Simulation summary

We ran GGA-PBEsol on SnHgAu2Te4 (space group I-42m) (at a pressure of 1 GPa) and found that its cell length a is 6.382 angstrom, its lattice constant c is 12.53 angstrom, its theoretical density is 7.963 g cm⁻³, its ⟨d_NN⟩ is 2.716 angstrom and its average distance from the Hg site to its 4 nearest neighbors is 2.820 angstrom.
When Bi2Y2Se3Te3 (space group Cm) (under biaxial strain of -4.5% in the (100) plane) is calculated with r2SCAN+D3(BJ), the cell length a is 20.95 angstrom, the lattice constant b is 4.050 angstrom, the lattice constant c is 7.007 angstrom, the theoretical density is 6.832 g cm⁻³, the ⟨d_NN⟩ is 2.886 angstrom and the minimum first-shell distance around Te is 2.942 angstrom.
When AlB2-type YB2 is calculated with r²SCAN, the cell length a is 3.301 angstrom, the lattice constant c is 3.862 angstrom, the theoretical density is 5.036 g cm⁻³ and the ⟨d_NN⟩ is 2.175 angstrom. In experiments on it, a = 3.304, c = 3.843 Å (polycrystal, X-ray diffraction) and the density is 5.07 g/cm³ (AlB2 type, X-ray density).
When InPd2La (space group P6_3/mmc) (at a pressure of 4 GPa) is calculated with r²SCAN, the cell length a is 4.618 angstrom, the lattice constant c is 9.203 angstrom, the theoretical density is 9.117 g cm⁻³, the ⟨d_NN⟩ is 2.835 angstrom, the minimum first-shell distance around Pd is 2.767 angstrom and the d_max from Pd to its first coordination shell is 3.124 angstrom. In the lab, InPd2La (P63/mmc) at ambient pressure shows a = 4.644, c = 9.354 Å (293 K, diffraction).
When HfAl2CaO6 (space group R32) (at a pressure of 10 GPa) is calculated with r²SCAN, the cell length a is 5.131 angstrom, the lattice constant c is 12.27 angstrom, the theoretical density is 6.561 g cm⁻³, the ⟨d_NN⟩ is 1.903 angstrom, the minimum first-shell distance around O is 1.825 angstrom and the d_max from O to its first coordination shell is 2.024 angstrom.
When monoclinic InSe is calculated with PBE+D3(BJ), the cell length a is 11.88 angstrom, the lattice constant b is 4.136 angstrom, the lattice constant c is 4.514 angstrom, the theoretical density is 6.210 g cm⁻³, the ⟨d_NN⟩ is 2.687 angstrom and the interaxial angle β in the conventional cell is 110.8 deg. Experiment gives InSe (rhombohedral, R3m) a density of 5.53 g/cm³.
When GeSi2 (space group Cm) (-1% uniaxial strain along [100]) is calculated with GGA-PBEsol, the cell length a is 14.34 angstrom, the lattice constant b is 3.896 angstrom, the lattice constant c is 9.323 angstrom, the theoretical density is 3.418 g cm⁻³, the ⟨d_NN⟩ is 2.365 angstrom and the minimum first-shell distance around Ge is 2.388 angstrom.
When MgCd5Se5Te (space group Cm) is calculated with GGA-PBEsol, the cell length a is 14.38 angstrom, the lattice constant b is 4.348 angstrom, the lattice constant c is 12.21 angstrom, the theoretical density is 5.331 g cm⁻³, the ⟨d_NN⟩ is 2.628 angstrom and the interaxial angle β in the conventional cell is 115.1 deg.
When Al6V3Hf3C10 (space group P-3m1) (under biaxial strain of -2.25% in the (0001) plane) is calculated with GGA-PBEsol, the cell length a is 3.181 angstrom, the lattice constant c is 26.28 angstrom, the theoretical density is 6.995 g cm⁻³, the ⟨d_NN⟩ is 2.033 angstrom, the minimum first-shell distance around Hf is 2.232 angstrom and the d_max from Hf to its first coordination shell is 2.379 angstrom.
When TaBiPb2O6 (space group Pmm2) is calculated with rev-vdW-DF2, the cell length a is 3.941 angstrom, the lattice constant b is 7.975 angstrom, the lattice constant c is 5.396 angstrom, the theoretical density is 8.814 g cm⁻³ and the ⟨d_NN⟩ is 2.095 angstrom.
We ran GGA-PBE on Cd3In2GeO8 (space group Cm) (+0.75% biaxial strain in the (001) plane) and found that its cell length a is 18.46 angstrom, its lattice constant b is 3.426 angstrom, its lattice constant c is 6.302 angstrom, its theoretical density is 6.440 g cm⁻³, its ⟨d_NN⟩ is 2.066 angstrom and its minimum first-shell distance around O is 1.791 angstrom.
When KLiMn3O6 (space group C2) (at 12 GPa) is calculated with GGA-PBEsol, the cell length a is 5.206 angstrom, the lattice constant b is 8.259 angstrom, the lattice constant c is 5.491 angstrom, the theoretical density is 4.489 g cm⁻³, the ⟨d_NN⟩ is 1.923 angstrom and the minimum first-shell distance around O is 1.843 angstrom.
When CuSbSe2 (space group R3m) (at a pressure of 1 GPa) is calculated with GGA-PBE, the cell length a is 4.112 angstrom, the theoretical density is 5.449 g cm⁻³, the ⟨d_NN⟩ is 2.514 angstrom, the minimum first-shell distance around Cu is 2.391 angstrom, the d_max from Cu to its first coordination shell is 2.501 angstrom and the ΔV/V is -2.845 %.
When ZnMg2CdO4 (space group Amm2) (under biaxial strain of +2.4% in the (001) plane) is calculated with GGA-PBEsol, the cell length a is 3.411 angstrom, the lattice constant b is 8.077 angstrom, the lattice constant c is 8.010 angstrom, the theoretical density is 4.371 g cm⁻³, the ⟨d_NN⟩ is 2.001 angstrom and the minimum first-shell distance around Zn is 1.998 angstrom.
We ran GGA-PBEsol on AlCuAgPt (space group Pmmm) and found that its cell length a is 3.601 angstrom, its lattice constant b is 3.851 angstrom, its lattice constant c is 4.090 angstrom, its theoretical density is 11.52 g cm⁻³ and its ⟨d_NN⟩ is 2.636 angstrom.
We ran GGA-PBE on Ni3Co3MoTa (space group Pm) (under biaxial strain of -0.75% in the (001) plane) and found that its cell length a is 5.055 angstrom, its lattice constant b is 4.126 angstrom, its lattice constant c is 5.152 angstrom, its theoretical density is 11.09 g cm⁻³, its ⟨d_NN⟩ is 2.485 angstrom and its minimum first-shell distance around Mo is 2.516 angstrom.
We ran r²SCAN on Zn3HgMg2S6 (space group P3m1) and found that its cell length a is 3.923 angstrom, its lattice constant c is 19.42 angstrom, its theoretical density is 4.091 g cm⁻³ and its ⟨d_NN⟩ is 2.378 angstrom.
We ran GGA-PBEsol on Co3NiSi8 (space group Cmmm) (+1% uniaxial strain along [010]) and found that its cell length a is 7.490 angstrom, its lattice constant b is 10.76 angstrom, its lattice constant c is 3.749 angstrom, its theoretical density is 5.058 g cm⁻³, its ⟨d_NN⟩ is 2.296 angstrom and its minimum first-shell distance around Co is 2.288 angstrom.
When perovskite SnBaO3 is calculated with GGA-PBEsol, the cell length a is 4.123 angstrom, the theoretical density is 7.202 g cm⁻³, the ⟨d_NN⟩ is 2.232 angstrom, the minimum first-shell distance around O is 2.062 angstrom and the d_max from O to its first coordination shell is 2.062 angstrom. In the lab, it shows a = 4.117 Å (cubic) and a density of 7.232 g/cm³ (perovskite type, X-ray cell volume).
We ran GGA-PBE on wurtzite GaN and found that its cell length a is 3.219 angstrom, its lattice constant c is 5.244 angstrom, its theoretical density is 5.909 g cm⁻³, its ⟨d_NN⟩ is 1.968 angstrom, its minimum first-shell distance around N is 1.968 angstrom and its d_max from N to its first coordination shell is 1.976 angstrom. Experimentally, it has a = 3.189, c = 5.186 Å (wurtzite, single crystal, 5e+19 carriers per cm³, 298 K, platelets grown at high pressure, high free-electron concentration, X-ray diffraction) and a density of 6.1 g/cm³ (hexagonal, 293 K).
When HfZrSi2O8 (space group Amm2) is calculated with PBE+D3(BJ), the cell length a is 3.629 angstrom, the lattice constant b is 6.020 angstrom, the lattice constant c is 12.20 angstrom, the theoretical density is 5.655 g cm⁻³, the ⟨d_NN⟩ is 1.865 angstrom and the minimum first-shell distance around O is 1.719 angstrom.
When GeSi4C5 (space group I-4m2) (+1.2% uniaxial strain along [110]) is calculated with GGA-PBEsol, the cell length a is 3.125 angstrom, the lattice constant c is 21.91 angstrom, the theoretical density is 3.804 g cm⁻³, the ⟨d_NN⟩ is 1.901 angstrom, the minimum first-shell distance around Si is 1.890 angstrom and the d_max from Si to its first coordination shell is 1.899 angstrom.
We ran r²SCAN on TiLa2O5 (space group Pnma) (under biaxial strain of -1% in the (010) plane) and found that its cell length a is 10.92 angstrom, its lattice constant b is 3.959 angstrom, its lattice constant c is 11.32 angstrom, its theoretical density is 5.505 g cm⁻³, its ⟨d_NN⟩ is 2.065 angstrom and its minimum first-shell distance around Ti is 1.781 angstrom. Measurements on TiLa2O5 (Pnma) find a = 11.007, b = 3.944, c = 11.4 Å (293 K, diffraction, on the paper's own axes). Measurements on unstrained TiLa2O5 (Pnma) find a density of 5500 kg/m³.
When Pt4CoFe3 (space group C2/m) (+0.5% [001] uniaxial strain) is calculated with GGA-PBE, the cell length a is 9.277 angstrom, the lattice constant b is 5.431 angstrom, the lattice constant c is 4.662 angstrom, the theoretical density is 15.00 g cm⁻³, the ⟨d_NN⟩ is 2.676 angstrom and the minimum first-shell distance around Pt is 2.669 angstrom.